Simulation summary

| Formula | Functional | Remark | Highest-frequency Γ mode without LO–TO splitting [1/cm] | measured |
|---|---|---|---|---|
| cuprite copper(I) oxide | DFT (PBEsol) | without LO-TO splitting | 654 | highest zone-centre phonon 605 cm⁻¹ (cuprite, single crystal, infrared reflectance with Kramers-Kronig transformation) |